{"compound": "SbB3O6", "space_group": "C2, no. 5", "method": "r2SCAN+rVV10", "net magnetic moment μ [Bohr magnetons per atom]": 0.0}
{"compound": "strontium cyanate", "space_group": "P1, no. 1", "method": "a learned potential, which relaxed it where DFT didn't", "volume after relaxation with a machine-learning potential only [Å³/atom]": 11.97, "MLFF formation energy at the MLFF-optimized geometry [eV/atom]": -1.295}
{"compound": "Th2ScH6", "space_group": "I4/mmm", "method": "r2SCAN+rVV10", "ΔHf [eV/atom]": -0.6}
{"compound": "CdZnTe2", "space_group": "I-42d", "method": "r²SCAN", "ΔHf [eV/atom]": -0.6}
{"compound": "NbTeBr2Cl", "space_group": "P2/c, no. 13", "method": "r2SCAN+D4", "ρ [g/cm3]": 4.68, "energy relative to competing phases [meV atom⁻¹]": 11}
{"compound": "LaTaN3 (lanthanum tantalum nitride)", "space_group": "Pbam, no. 55", "method": "r²SCAN", "net magnetic moment μ [Bohr magnetons per atom]": 0.0}
{"compound": "AcAlCl6 (actinium aluminum chloride)", "space_group": "C2, no. 5", "method": "DD-r2SCANH with spin-orbit coupling", "calculated energy band gap [eV]": 8.4}
{"compound": "cubic lanthanum titanium trioxide", "method": "r²SCAN", "ρ [g/cm3]": 6.41, "energy relative to competing phases [meV atom⁻¹]": 42, "E_coh per atom [eV/atom]": 6.91, "DOS at EF [per eV per atom]": 0.41}
{"compound": "ZnAs", "space_group": "Pbca", "method": "GW (G₀W₀@r2SCAN)", "calculated energy band gap [eV]": 0.9, "experiment": "band gap 0.9 eV (diffuse reflectance)"}
{"compound": "K2Co4As2Cl", "space_group": "Cmmm", "method": "r2SCAN+rVV10", "ρ [g/cm3]": 4.89, "energy relative to competing phases [meV atom⁻¹]": 105, "E_coh per atom [eV/atom]": 3.86, "DOS at EF [per eV per atom]": 0.40}
{"compound": "TaSCl3", "space_group": "Pc", "method": "r2SCAN+rVV10", "atomic volume [Å³/atom]": 25}
{"compound": "SrCuMn2O6", "space_group": "C2/m", "method": "r²SCAN", "relative volume expansion due to spin polarization [%]": 3.86, "magnetic deformation proxy [%]": 2.13}
{"compound": "RbOH·H2O", "space_group": "Cmc21, no. 36", "method": "r2SCAN+rVV10", "calculated energy band gap [eV]": 5.1}
{"compound": "yavapaiite-type BaMo(PO4)2", "method": "HSE", "calculated minimum direct energy gap [eV]": 1.80}
{"compound": "AgCoTiS4 (silver cobalt titanium sulfide)", "space_group": "Imma, no. 74", "method": "r²SCAN", "net magnetic moment μ [Bohr magnetons per atom]": 0.0}
{"compound": "Li5PrO4 (lithium praseodymium oxide)", "space_group": "I-4, no. 82", "method": "HSE", "remark": "4f levels left out", "calculated energy band gap [eV]": 4.1}
{"compound": "BaYSc2O5", "space_group": "P4/mmm", "method": "GGA-PBE", "net magnetic moment μ [Bohr magnetons per atom]": 0.0}
{"compound": "RbAgTiF7 (rubidium silver titanium fluoride)", "space_group": "P21, no. 4", "method": "r2SCAN+U", "calculated energy band gap [eV]": 0.8}
{"compound": "ThZrN2 (thorium zirconium nitride)", "space_group": "R-3m, no. 166", "method": "r²SCAN", "net magnetic moment μ [Bohr magnetons per atom]": 0.0}
{"compound": "intermetallic Y4NiPt3", "space_group": "Pmm2, no. 25", "system": "treated as non-magnetic", "method": "r²SCAN", "ρ [g/cm3]": 9.56, "E_coh per atom [eV/atom]": 5.87, "DOS at EF [per eV per atom]": 0.70}
{"compound": "RbVCl3 (rubidium vanadium chloride)", "space_group": "P63/mmc, no. 194", "system": "transition: Néel", "method": "r2SCAN+U+rVV10 fit to orders", "molecular-field Néel point (fit to ordered spin states) [K]": 544, "θCW (fit to energies of magnetic configurations) [K]": -582}
{"compound": "Nb3Te4 (niobium telluride)", "space_group": "P63/m, no. 176", "method": "GGA-PBE", "ρ [g/cm3]": 7.08, "energy relative to competing phases [meV atom⁻¹]": -38, "E_coh per atom [eV/atom]": 4.84, "DOS at EF [per eV per atom]": 0.53}
{"compound": "Ta5WTe2", "space_group": "P4mm", "method": "r2SCAN+rVV10", "atomic volume [Å³/atom]": 20}
{"compound": "Hg2As3Cl", "space_group": "C2/c", "method": "HSE", "calculated minimum direct energy gap [eV]": 1.91}
{"compound": "Sc2UHfN4", "space_group": "I4/mmm", "method": "r²SCAN", "bulk modulus [GPa]": 218}
{"compound": "alpha-mercuric sulfide", "method": "HSEsol", "calculated energy band gap [eV]": 2.3, "experiment": "band gap 2.0 eV (hexagonal, 300 K)"}
{"compound": "L-antimony(III) oxide fluoride", "space_group": "Pnma, no. 62", "method": "r²SCAN", "ρ [g/cm3]": 4.91, "energy relative to competing phases [meV atom⁻¹]": 30, "E_coh per atom [eV/atom]": 3.97}
{"compound": "Na2InAlSe4", "space_group": "I-4", "method": "r2SCAN+rVV10", "ΔHf [eV/atom]": -1.1}
{"compound": "Ba2Mn2CuAlAs4", "space_group": "P-4m2, no. 115", "method": "r²SCAN", "ρ [g/cm3]": 5.66, "energy relative to competing phases [meV atom⁻¹]": 7, "E_coh per atom [eV/atom]": 3.85}
{"compound": "CeNiBC", "space_group": "P4/nmm", "method": "r²SCAN", "atomic volume [Å³/atom]": 13}
{"compound": "Sr2NiH4 (strontium nickel hydride)", "space_group": "C2/c, no. 15", "method": "r²SCAN", "atomic volume [Å³/atom]": 15}
{"compound": "Ba2TiSi2O8", "space_group": "P4bm", "method": "G₀W₀@r2SCAN, before the exciton", "calculated Eg (G0W0, no excitonic correction) [eV]": 7.06}